Calculated properties

Crystal  Symmetry  System  Theory  Result  measured
Li2ZnSiTe4  I-4, No. 82  -  DFT (PBEsol)  lowest Γ-point phonon frequency excluding acoustic modes (imaginary reported as negative) 38.61 cm-1  -
TaC  Cmcm, No. 63  on the lattice of TaB  r2SCAN meta-GGA  calculated energy band gap 0.00 eV  -
BaSr2Ag4  Immm, No. 71  -  r2SCAN meta-GGA  density of states within about 0.2 eV of the Fermi energy 0.474 states/eV per atom  -
WHf2VO8  P2/m, No. 10  on the lattice of WTi2VO8  r2SCAN meta-GGA  calculated energy band gap 0.00 eV  -
tetragonal CsAuBr3 perovskite  I4/mmm, No. 139  -2.4% biaxial strain in the (001) plane, other dimensions held  MACE-MPA-0+D3(BJ) (machine-learned potential)  E_strain 5.433 meV per atom; mean in-plane stress (negative in compression) -1.149 GPa  -
TaPt2Cu  P4/mmm  -  r2SCAN meta-GGA  V/N 14.9 Å^3/atom  -
SrCl2  P6_3/mmc, No. 194  -  HSE06 hybrid DFT  density ρ 3.431 g cm⁻³; mean NN distance 3.059 angstrom; a 5.013 angstrom; cell length c 7.050 angstrom; average Cl-site bond length (first coordination sphere) 3.318 angstrom  SrCl2 (fluorite, Fm-3m): density 3.052 g/cm³ (300 K, X-ray)
WPd5Te  P4/mmm, No. 123  -  r2SCAN meta-GGA  density ρ 11.53 g cm⁻³; mean NN distance 2.753 angstrom; a 3.906 angstrom; cell length c 7.964 angstrom; mean W-site bond distance (CN = 12) 2.746 angstrom  -
LaYO3  R-3, No. 148  +1.5% biaxial strain in the (11-20) plane  HSE06 hybrid DFT  V/N 16.2 Å^3/atom  -
Cu2CdSnSe3Te  Aem2  -  PET-OMAD-S (machine-learned potential)  V/N 25.3 Å^3/atom  -
Mg3HgZn2S6  Cm, No. 8  -  HSE06 hybrid DFT  calculated energy band gap 2.94 eV  -
Pt7In3  C2/m, No. 12  +1.6% uniaxial strain along [010]  DFT (PBEsol)  density of states within about 0.2 eV of the Fermi energy 0.565 states/eV per atom; E_strain 1.705 meV per atom; uniaxial stress σ (positive in tension) 2.077 GPa  -
KTe  P-62m  at 0.5 GPa  PET-OMat-S (machine-learned potential)  V/N 42.7 Å^3/atom  KTe (P-62m) at ambient pressure: volume 43.66 Å³/atom (diffraction)
Ga3Al5PAs7  Pm  -  DFT-LDA  calculated energy band gap 0.99 eV  -
Ti4GaSn  P-6m2, No. 187  +1% biaxial strain in the (0001) plane  r2SCAN meta-GGA  a 4.672 angstrom; cell length c 5.529 angstrom; density ρ 6.036 g cm⁻³; mean NN distance 2.707 angstrom; shortest Sn nearest-neighbour distance 2.697 angstrom; maximum distance from Sn to its first-shell neighbors 3.040 angstrom  -
AgFeRh4Al2  P4/mmm, No. 123  -  MACE-MPA-0 (machine-learned potential)  polycrystalline shear modulus in the Voigt-Reuss-Hill approximation 69.67 GPa; Young's modulus (Voigt–Reuss–Hill average) 185.8 GPa; elastic modulus C11 290.9 GPa; elastic modulus C12 111.9 GPa; elastic modulus C13 160.1 GPa; elastic modulus C33 224.9 GPa  -
BaIr  Pnma  -  SCAN  density of states within about 0.2 eV of the Fermi energy 0.424 states/eV per atom  -
Ga2SeS  R3m  +2% biaxial strain in the (0001) plane, other dimensions held  PET-OMat-S+D3(BJ) (machine-learned potential)  lowest Γ-point phonon frequency excluding acoustic modes (imaginary reported as negative) 56.23 cm-1  -
B27-TiB  -  +2.4% biaxial strain in the (010) plane, other dimensions held  r2SCAN meta-GGA  density of states within about 0.2 eV of the Fermi energy 0.488 states/eV per atom; E_strain 19.80 meV per atom; mean in-plane stress (negative in compression) 11.71 GPa  -
NbTa4Mo  C2/m, No. 12  -  r2SCAN meta-GGA  bulk modulus K 207 GPa  -
MgPbSn2Te4  Imma, No. 74  Imma order with 62% unlike pairs  PET-OMAD-S (machine-learned potential)  bulk modulus K 43 GPa  -
TlCuTiTe3  P2_1/m, No. 11  -  DFT (PBEsol)  density of states within about 0.4 eV of the Fermi energy 0.416 states/eV per atom  -
Ag2CdSiSe3Te  Cm  at 1.5 GPa  HSE06 hybrid DFT  a 8.430 angstrom; length of lattice vector b 8.258 angstrom; cell length c 7.341 angstrom; density ρ 5.654 g cm⁻³; mean NN distance 2.440 angstrom; shortest Te nearest-neighbour distance 2.502 angstrom  -
ScZrN  P-6m2, No. 187  -  PET-MAD-S 1.6 (machine-learned potential)  elastic modulus C44 57.45 GPa; Hill-averaged Poisson ratio 0.227; aggregate compressional wave velocity VP 6.618 km/s; polycrystalline transverse sound velocity 3.933 km/s; θD from the mean sound velocity 516.8 K  -
In2Al2Ga2Te5Se  Cm, No. 8  +3% uniaxial strain along [010]  rev-vdW-DF2  E_strain 4.321 meV per atom; uniaxial stress σ (positive in tension) 1.459 GPa  -
ThFe2Si2  I4/mmm  -  r2SCAN meta-GGA  V/N 15.6 Å^3/atom  -
YGa  Cmcm  -  r2SCAN meta-GGA  bulk modulus K 72 GPa  -
Ga6PAs5  C2  +3% uniaxial strain along [100], other dimensions held  GLLB-SC  CBM effective mass 0.04 m_0  -
U4ReOsAl6  P-3m1, No. 164  +4.5% uniaxial strain along [0001]  DFT (PBEsol)  mean transverse normal strain -1.218 %  -
HfZr2SiC4  P3m1, No. 156  -  PET-OMAD-S (machine-learned potential)  V/N 14.5 Å^3/atom  -
CO2  Cmce  at 0.5 GPa  optB86b-vdW  CBM effective mass 0.74 m_0  -
LuNb2Al4  I4/mmm  -  MACE-MPA-0 (machine-learned potential)  polycrystalline shear modulus in the Voigt-Reuss-Hill approximation 64.24 GPa; Young's modulus (Voigt–Reuss–Hill average) 164.2 GPa; elastic modulus C11 175.6 GPa; elastic modulus C12 93.04 GPa; elastic modulus C13 81.97 GPa; elastic modulus C33 252.2 GPa  -